DFT results

Formula; Space group; System; Theory; Remark; Result; experiment
HfN (hafnium nitride); #194; uniaxially strained by -0.75% along [0001]; DFT (LDA); doubtful; average electron speed at the Fermi level 4.984 10⁵ m/s; -
Zn8SeS3Te4; #5; -; r2SCAN-L; doubtful: it includes the strain energy of another functional's geometry; E_form -0.69 eV/atom; -
manganese nickel molybdenum oxide (Mn2NiMoO6); #146; -; DFT-PBEsol; doubtful; E_form -1.55 eV/atom; -
lanthanum cerium copper silicide (LaCeCu2Si2); #164; -; optB86b-vdW+U; -; "near-Fermi-level density of states (DOS, window half-width ≈ 0.2 eV) 1.375 states/eV per atom; spin polarization ratio near the Fermi energy 57.17 %; maximum local spin moment 0.564 Bohr magnetons"; -
iron palladium aluminum boride (Fe2PdAl2B2); #65; -0.8% (001) biaxial strain; hybrid DFT (HSE06); -; magnetic moment per atom 0.55 μB per atom; -
barium chromium fluoride (BaCrF6); #225; up-up-down spin configuration; hybrid DFT (HSE06); -; magnetic moment per atom 0.08 μB per atom; -
Pb5GeO8; #2; -1% (001) biaxial strain; LAK; -; computed band-gap energy 2.78 eV; -
NaIBr; Cm; -; DFT-PBEsol; -; average Na-site bond length (8 nearest neighbors) 3.331 Å; -
Lu2TiNbO7; Cm; -; SCAN; -; magnetic moment per atom 0.09 μB per atom; -
manganese chromium tin oxide (MnCr2SnO6); #146; -; rigid-ion Morse (force field); -; B_0 189 GPa; -
Mn2Ir2Co2GaSi; P-4m2; -; DFT (LDA); -; magnetic moment per atom 1.13 μB per atom; -
Ag-Co-Al compound Ag3Co3Al; #160; -; SevenNet-l3i5 (machine-learned potential); -; lowest zone-centre optic mode frequency (negative when imaginary) 30.37 cm⁻¹; -
Rh-Cu-Ni-Al compound Rh6CuNiAl4; #139; -1.2% (001) biaxial strain; DFT-PBEsol; -; magnetic moment per atom 0.12 μB per atom; -
C5H5F3Zr; #11; under an applied pressure of 1.5 GPa; r2SCAN+D3(BJ); -; computed E_g (direct) 4.702 eV; -
magnesium lead oxide (Mg2PbO4); #12; -; DFT-PBEsol; doubtful; harmonic mean of the directional hole effective masses 2.228 m₀; -
Cr-Cu compound CrCu4; #87; -; SevenNet-l3i5 (machine-learned potential); -; "elastic constant C44 53.84 GPa; Hill-averaged Poisson ratio 0.375; polycrystalline longitudinal elastic wave velocity v_l 4.623 km/s; v_t (polycrystal) 2.065 km/s; Θ_D (elastic) 300.9 K"; -
1T-NbS2; P-3m1; -; r2SCAN+D3(BJ); -; "crystal density 4.508 g/cm3; average nearest-neighbor distance ⟨d_NN⟩ 2.473 Å; cell length a 3.370 Å; unit-cell edge length c 5.881 Å; shortest Nb nearest-neighbor distance 2.473 Å"; "NbS2 (P-3m1): a = 3.42, c = 5.938 Å (film, 293 K, synchrotron powder XRD); NbS2 (phase not stated): density 4.4 g/cm³"
C28H12F4N4O2S2; P-1; -; HSEsol; -; computed band-gap energy 0.73 eV; -
Pb2ZnS2Se; #36; -; r2SCANh; -; computed band-gap energy 1.68 eV; -
Nb3Hf3GeSi2; #189; -; DFT (r2SCAN); -; near-Fermi-level density of states (DOS, window half-width ≈ 0.2 eV) 0.457 states/eV per atom; -
C6H9N3S2; #4; -1.2% (001) biaxial strain; HSE06+D3(BJ); -; computed band-gap energy 2.85 eV; -
ordered WSe1.2Te0.8; #164; at the lattice parameters of Pt5Se6Te4; hybrid DFT (HSE06); -; computed band-gap energy 0.00 eV; -
gold silver selenide (AuAg2Se2); #12; at the lattice parameters of AuAg2S2; DFT (r2SCAN); -; near-Fermi-level density of states (DOS, window half-width ≈ 0.2 eV) 0.168 states/eV per atom; -
C17H10N5O8Se4; P-1; on the lattice of C17H10N5O8S4; mTASK; -; harmonic mean of the directional hole effective masses 1.932 m₀; -
calcium chromium fluoride (CaCrF6); #225; -; DFT-PBEsol; -; "near-Fermi-level density of states (DOS, window half-width ≈ 0.2 eV) 0.926 states/eV per atom; spin polarization ratio near the Fermi energy 100 %; maximum local spin moment 1.887 Bohr magnetons"; -
Ag2Bi2ZrO4Se2; #139; +1.5% (001) biaxial strain; PET-OMAD-S (machine-learned potential); -; "strain energy E_s 5.595 meV atom⁻¹; avg. in-plane stress (+ = tension) 3.648 GPa"; -
C7H5F2NO; #4; under an applied pressure of 6 GPa; r2SCAN+D3(BJ); -; lowest zone-centre optic mode frequency (negative when imaginary) 83.25 cm⁻¹; -
mercury gallium chloride (HgGaCl4); #2; uniaxially strained by +1.2% along [100]; GW (G0W0@r2SCAN); -; computed E_g (direct) 5.375 eV; -
hafnium germanide (Hf3Ge2); #127; strained +2.25% in shear between [001] and [110]; rev-vdW-DF2; -; near-Fermi-level density of states (DOS, window half-width ≈ 0.2 eV) 0.709 states/eV per atom; -
titanium bismuth antimonide (Ti2BiSb3); #42; +1% (001) biaxial strain; hybrid DFT (HSE06); -; computed band-gap energy 0.00 eV; -
double perovskite Cs2KAgF6; -; -; DFT (r2SCAN); -; mean atomic volume 19.5 A^3/atom; volume 19.31 Å³/atom (diffraction)
Hf-Ta-W compound HfTa2W8; #12; -; HSEsol; -; mean atomic volume 16.2 A^3/atom; -